{"compound": "Hf2Ti3Pt", "space_group": "R-3m", "method": "PBEsol", "volume [Å³/atom]": 17.7}
{"compound": "Hg4SeS3", "space_group": "Amm2", "method": "Stillinger-Weber (force field)", "volume [Å³/atom]": 27.8}
{"compound": "Zn4SSe2Te", "space_group": "I-42m", "system": "-3% uniaxial strain along [001]", "method": "PET-OMAD-S (machine-learned potential)", "volume [Å³/atom]": 22.6}
{"compound": "Mg4LaAg", "space_group": "P4/mmm", "method": "PBEsol", "volume [Å³/atom]": 23.0}
{"compound": "half-Heusler HfPtGe", "space_group": "F-43m", "method": "r²SCAN", "volume [Å³/atom]": 19.2}
{"compound": "rock-salt TlCl", "space_group": "Fm-3m", "method": "PET-OMAD-S (machine-learned potential)", "volume [Å³/atom]": 31.7, "experiment": "TlCl (Pm-3m): volume 29.68 Å³/atom (diffraction)"}
{"compound": "wurtzite zinc(II) sulfide", "space_group": "P6_3mc", "system": "-3% uniaxial strain along [1-100]", "method": "r²SCAN", "volume [Å³/atom]": 19.3, "experiment": "unstrained ZnS (P63mc): volume 19.81 Å³/atom (diffraction)"}
{"compound": "ZrWMo", "space_group": "I4mm", "method": "MACE-MPA-0 (machine-learned potential)", "volume [Å³/atom]": 17.8}
{"compound": "BTaO4", "space_group": "F-43m", "method": "r²SCAN", "volume [Å³/atom]": 18.3, "experiment": "BTaO4 (I41/amd): volume 8.82 Å³/atom (diffraction)"}
{"compound": "Ba9TeSe2", "space_group": "C2/m", "method": "PET-OMAD-S (machine-learned potential)", "volume [Å³/atom]": 52.0}
{"compound": "Cd3HgTl4Cl4", "space_group": "I-42m", "system": "+1.2% biaxial strain in the (001) plane", "method": "HSE06", "volume [Å³/atom]": 32.0}
{"compound": "TiFeCoGa", "space_group": "F-43m", "method": "LDA", "volume [Å³/atom]": 11.5}
{"compound": "Sc3C2", "space_group": "C2/m", "method": "HSE06", "volume [Å³/atom]": 16.7}
{"compound": "Pt8Pd3Au", "space_group": "C2/m", "method": "EAM (force field)", "volume [Å³/atom]": 15.1}
{"compound": "VF3", "space_group": "Pm-3m", "method": "SevenNet-l3i5 (machine-learned potential)", "volume [Å³/atom]": 15.3, "experiment": "VF3 (R-3c): volume 12.95 Å³/atom (diffraction)"}
{"compound": "1T-HfTe2", "space_group": "P-3m1", "system": "at 1 GPa", "method": "rev-vdW-DF2", "volume [Å³/atom]": 29.9}
{"compound": "ZrTiSn2S2Se6", "space_group": "Cm", "method": "optB88-vdW", "volume [Å³/atom]": 25.1}
{"compound": "Ca2Ni3As", "space_group": "R-3m", "method": "TM", "volume [Å³/atom]": 15.6}
{"compound": "Pb7HgTe8", "space_group": "Pmmm", "method": "PET-OMAD-S (machine-learned potential)", "volume [Å³/atom]": 32.7}
{"compound": "cadmium monoxide (CdO)", "space_group": "Pm-3n", "method": "r²SCAN+D3(BJ)-ATM", "volume [Å³/atom]": 19.9, "experiment": "CdO (Fm-3m): volume 12.94 Å³/atom (diffraction)"}
{"compound": "BaCd2CuO4", "space_group": "Amm2", "method": "HSE06", "volume [Å³/atom]": 17.3}
{"compound": "TaNbGe", "space_group": "Fmmm", "system": "-2% uniaxial strain along [001]", "method": "SevenNet-0 (machine-learned potential)", "volume [Å³/atom]": 17.2}
{"compound": "Na2MgZrS4", "space_group": "P2/m", "method": "PBEsol", "volume [Å³/atom]": 19.8}
{"compound": "InAlO3", "space_group": "R3c", "method": "PBEsol", "volume [Å³/atom]": 10.2}